Calculated properties

Mo2 S3 Se1 (space group Pmm2) by PBE+D3(BJ) → volume per atom 17.9 Å³/atom
Hg1 S1 Te1 Zn1 (space group Pmm2) by Stillinger-Weber (force field) → volume per atom 26.4 Å³/atom
As1 Ga6 N5 (space group P31m) by GGA-PBEsol → volume per atom 12.8 Å³/atom
O9 Pb1 Sr3 Ti2 (space group P4/mmm) by SevenNet-l3i5 (machine-learned potential) → volume per atom 13.4 Å³/atom
Nb2 O10 Ta1 V1 (space group Pm) by GGA-PBEsol → volume per atom 13.4 Å³/atom
3R-tantalum(IV) sulfide by r2SCAN+rVV10 → volume per atom 19.6 Å³/atom [observed: TaS2 (Fmm2): volume = 35.06 Å³/atom (diffraction)]
Al1 Ga1 S3 (space group Cc), -1.5% biaxial strain in the (001) plane by PET-OMat-S (machine-learned potential) → volume per atom 22.2 Å³/atom
Al3 Hg2 In1 Se8 (space group C2) by PET-MAD-S 1.6 (machine-learned potential) → volume per atom 26.8 Å³/atom
Pt1 S4 Zr1 (space group P2/m) by PBE+D3(BJ) → volume per atom 19.6 Å³/atom
K2ClBr (space group R-3m), +2.25% biaxial strain in the (0001) plane by PET-OMat-S (machine-learned potential) → volume per atom 35.9 Å³/atom
InAlAsP (space group P3m1) by GGA-PBE → volume per atom 24.9 Å³/atom
Hf1 N5 Ti2 Zr2 (space group R3m) by GGA-PBEsol → volume per atom 10.7 Å³/atom
Cr2 Cs4 O5 (space group C2/c) by PBE+U → volume per atom 23.9 Å³/atom
Al2 C1 Os6 (space group P4/mmm) by GGA-PBE → volume per atom 13.7 Å³/atom
BaPdF4 (space group I4/mcm), -1.5% biaxial strain in the (110) plane by PET-OMat-S (machine-learned potential) → volume per atom 17.9 Å³/atom
LaScO3 (lanthanum scandium oxide) (space group R-3c) by GGA-PBEsol → volume per atom 13.0 Å³/atom [observed: LaScO3 (Pnma): volume = 13.31 Å³/atom (diffraction)]